First-principles data

## GeN$_{4}$Si$_{2}$ in Cc
PBEsol results
remark: doubtful: it includes the strain energy of another functional's geometry
formation energy: -0.75 eV per atom

## NiO in R$\bar{3}$m, +3% isotropic strain within the (0001) plane
PBEsol results
volume: 8.9 Å³ per atom
measured: unstrained NiO (Fm-3m): volume 9.12 Å³/atom (diffraction)

## MoSSe, sheet
HSE06 results
remark: doubtful
ionization energy: 6.40 eV

## Cd4S2SeTe in C2/m
LDA results
volume: 21.3 Å³ per atom

## LiS$_{6}$Ti$_{3}$ in P$\bar{3}$m1, +3% isotropic strain within the (0001) plane
GFN1-xTB (tight binding) results
remark: doubtful: it relaxed to a cell whose proportions differ from the given one's by over 8%
volume: 16.7 Å³ per atom

## ordered W$_{0.75}$Mo$_{0.25}$O$_{3}$ in Pmm2, -3% uniaxial strain parallel to [010]
PBEsol results
longest distance from O to its first shell of neighbours: 1.887 Å
mean transverse strain: 1.113 %

## MoGe2 in Pnma
MACE-MPA-0 (machine-learned potential) results
volume: 16.2 Å³ per atom
measured: volume 15.65 Å³/atom (diffraction)

## IrCo3Si4 in R3
r2SCAN results
lattice constant a: 6.343 Å
lattice constant c: 7.799 Å
density: 8.824 g/cm³
mean distance to the nearest neighbour: 2.323 Å
shortest distance from Co to its first shell of neighbours: 2.298 Å
longest distance from Co to its first shell of neighbours: 2.791 Å